2H-CuYO$_2$ in P6$_3$/mmc, hexagonal, [11$\bar{2}$0], [1$\bar{1}$00] shear strain component = +2.4%
functional: HSE06
calculated smallest direct gap: 4.085 eV

rhombohedral KLuS$_2$ (potassium lutetium sulfide) in R$\bar{3}$m, rhombohedral, in the KInS$_2$ lattice
functional: r²SCAN
calculated smallest direct gap: 3.460 eV

trigonal PtHfTiSe$_6$ in P312, trigonal
functional: HSE06
calculated smallest direct gap: 1.225 eV

hexagonal TiS$_2$ (titanium(IV) sulfide) in P6$_3$mc, hexagonal, +1.6% (0001) biaxial strain
functional: rVV10
calculated smallest direct gap: 0.429 eV

ZnGa6SnN8 in P-42m, on the lattice of ZnAl6SnN8
functional: LDA
calculated smallest direct gap: 1.397 eV

Sb2SSeTe in P2_1/m
functional: r2SCAN+rVV10
calculated smallest direct gap: 0.403 eV

SrMg2P2O8 in R-3
functional: DD-r2SCANH
calculated smallest direct gap: 9.722 eV

SbGaO3 in Pcca
functional: mTASK
calculated smallest direct gap: 2.875 eV

Ca2SiGeO6 in Fm-3m, on the lattice of Sr2SiGeO6
functional: MS0
calculated smallest direct gap: 1.683 eV

fergusonite lanthanum orthoniobate, (010) plane strained biaxially by +2%, remaining dimensions unchanged
functional: r²SCAN
calculated smallest direct gap: 4.334 eV
experiment: unstrained LaNbO4 (monoclinic fergusonite, C2/c): band gap = 4.35 eV (powder, UV-vis diffuse reflectance)

monoclinic ScSbSe$_3$ in P2$_1$/m, monoclinic, -1% uniaxial deformation along [100]
functional: HSE06+D3(BJ)
calculated smallest direct gap: 1.322 eV
strain energy E$_s$: 0.606 meV atom⁻¹
uniaxial stress (+ tensile, − compressive): -0.765 GPa

rhombohedral InGaZnO$_4$ (indium gallium zinc oxide) in R3m, rhombohedral, +1% (10$\bar{1}$0) biaxial strain
functional: LDA
calculated smallest direct gap: 1.208 eV
experiment: unstrained InGaZnO4 (R-3m): band gap = 3.5 eV (single crystal)

trigonal Rh$_2$SrAs$_2$ in P3$_2$21, trigonal, in the SrRh$_2$P$_2$ lattice
functional: HSE06
calculated smallest direct gap: 0.586 eV

monoclinic SnGe$_2$S$_6$ in C2/c, monoclinic
functional: HSE06
calculated smallest direct gap: 3.021 eV

ZrPdSn in F-43m, +2% biaxial strain in the (111) plane, other dimensions held
functional: evGW@r2SCAN
calculated smallest direct gap: 1.641 eV

alpha-MoO3 in Pnma, on the lattice of TeO3
functional: HSE12s+SOC
calculated smallest direct gap: 1.921 eV
experiment: MoO3 (orthorhombic alpha-MoO3, Pnma): smallest direct gap = 3.2 eV (nanostructure, diffuse reflectance spectroscopy)